Computed values

When InVO4 (space group Pnc2) is calculated with r²SCAN (remark: without LO-TO splitting), the highest-frequency Γ mode without LO–TO splitting is 884 1/cm. Experimentally, InVO4 (Cmcm) has a highest zone-centre phonon of 918 cm⁻¹ (Raman).